{"compound": "Pb4Cd2SnTe7", "space_group": "R3m", "method": "AM05", "remark": "doubtful: it includes the strain energy of another functional's geometry", "energy of formation [eV per atom]": -0.32}
{"compound": "HgPb2ZnTe4", "space_group": "C2/m", "method": "LDA", "density of states within about 0.2 eV of the Fermi level [states/eV per atom]": 0.270}
{"compound": "CaO", "space_group": "Cmcm", "measured": "CaO (Fm-3m): volume 13.92 Å³/atom (300 K, diffraction)", "method": "PBEsol+D3(BJ)", "volume [Å³ per atom]": 14.3}
{"compound": "KRuO3", "space_group": "P2_1/m", "method": "r²SCAN", "energy of formation [eV per atom]": -1.35}
{"compound": "MgHgIn2F10", "space_group": "P-1", "method": "GGA-PBEsol", "elastic Debye temperature [K]": 246.5}
{"compound": "Nb2WSi6", "space_group": "C222", "method": "OFR2", "density of states within about 0.2 eV of the Fermi level [states/eV per atom]": 0.295}
{"compound": "K2TaSCl5", "space_group": "I4mm", "method": "GGA-PBEsol", "volume [Å³ per atom]": 26.5}
{"compound": "Ga5N3As2", "space_group": "R3m", "system": "-2% isotropic strain within the (10-10) plane", "method": "r²SCAN", "remark": "without LO-TO splitting", "top optical phonon [cm⁻¹]": 666}
{"compound": "NaAcSbH", "space_group": "P-6m2", "system": "+1% uniaxial strain along [0001]", "method": "SevenNet-l3i5+D3(BJ) (machine-learned potential)", "volume [Å³ per atom]": 22.6}
{"compound": "Pt2Cu", "space_group": "I4/mmm", "method": "r²SCAN", "density [g/cm³]": 17.84, "mean distance to the nearest neighbour [Å]": 2.643, "lattice constant a [Å]": 2.739, "lattice constant c [Å]": 11.26, "mean distance from the Pt site to its 12 nearest neighbours [Å]": 2.730}
{"compound": "Cu2InGaSe2Te2", "space_group": "C2", "system": "-1.5% biaxial strain in the (001) plane", "method": "GGA-PBEsol", "lowest optical phonon at the zone centre (negative if imaginary) [cm⁻¹]": 50.97}
{"compound": "La2Ir3Ga", "space_group": "R-3m", "method": "r²SCAN", "volume [Å³ per atom]": 19.2}